Computed values

With DFT-PBEsol, we obtain for InGa2Sb3 in P3m1, #156 (remark: doubtful) a shear modulus (VRH average) of 23.00 GPa, an isotropic Young's modulus in the Voigt–Reuss–Hill (VRH) scheme of 59.48 GPa, a single-crystal elastic constant C11 of 78.36 GPa, a single-crystal elastic constant C12 of 36.30 GPa, a single-crystal elastic constant C13 of 27.03 GPa and a single-crystal elastic constant C33 of 93.84 GPa.
With DFT-PBEsol, we obtain for In4Al2As3Sb3 in P3m1 an a of 4.374 angstrom and a length of lattice vector c of 21.44 angstrom.
Calculations on TiAlGa2O6 in R3, #146 with RPBE (remark: doubtful) yield a DOS within ~0.4 eV of EF of 0.317 states/eV per atom and a spin polarization P close to the Fermi level of 96.13 %.
With DFT-PBE, we obtain for the (100) surface of Al3P2As in I-4m2 (5.9 Å film) a VBM depth below vacuum of 5.49 eV.
Calculations on ordered Sn0.25Si0.75 in R3m, #160 with DFT-PBEsol yield a theoretical energy of the lowest unoccupied state relative to the highest occupied state of 0.058 eV.
Calculations on ordered Sn0.5Ge0.5Te in P4/mmm, #123 with DFT-PBEsol yield an a of 4.309 angstrom, a length of lattice vector c of 6.098 angstrom, a ρ_calc of 6.548 g/cc, a mean nearest-neighbour distance of 3.047 angstrom and a shortest interatomic distance of 3.047 angstrom.
Calculations on BiSbSTe2 in Pm with DFT-PBEsol (remark: doubtful: the gap is so narrow that the bands may be inverted) yield a CBM effective mass of 0.14 m₀.
Calculations on the (0 1 0) surface of SnGeSb2Te5 in Cm, #8 (12.4 Å thick film) with DFT-r2SCAN yield a mean nearest-neighbour distance of 2.808 angstrom, a height difference between the highest and lowest nuclei in the film of 9.864 angstrom and a shortest interatomic distance of 2.718 angstrom.
With HSE03, we obtain for the point defect Cd_Al (site 1 of 3) in ordered Sc0.25Al0.75N in P3m1, #156 (1 in every 12 substituted) (remark: doubtful) a total magnetic moment per cell of 1 Bohr magnetons.
With DFT-PBEsol, we obtain for Ga6P3Sb2As in C2, #5 (remark: doubtful: it includes the strain energy of another functional's geometry) an E_f of -0.24 eV atom⁻¹.
With PET-OMAD-S (machine-learned potential), we obtain for Ta2NbVO10 in Pm a maximum phonon frequency at Γ (simulation cell) of 1006 1/cm and a formation energy referenced to the P2/m phases of TaNbO5 and TaVO5 of 0.948 meV atom⁻¹.
Calculations on ZnSn3O4 in I4mm with r2SCAN+D3(BJ) yield an a of 5.367 angstrom and a length of lattice vector c of 9.287 angstrom.
With DFT-PBE, we obtain for titanium monoselenide in Pnma, #62 a DOS within ~0.4 eV of EF of 0.652 states/eV per atom.
With optB88-vdW, we obtain for C54 TiGe2 in Fddd a DOS within ~0.4 eV of EF of 0.391 states/eV per atom.
With DFT-PBEsol, we obtain for CaPbZr2O6 in Pmm2, #25 a ⟨ε∞⟩ of 5.175.
Calculations on a 2D form of alpha-tin selenide in Pnma, #62 (number of layers: 2) with optB86b-vdW yield a VBM depth below vacuum of 4.46 eV. Measurements on SnSe (orthorhombic (GeS-type, Pnma)) find an ionisation energy of 4.92 eV ((100) face, XPS secondary cut-off).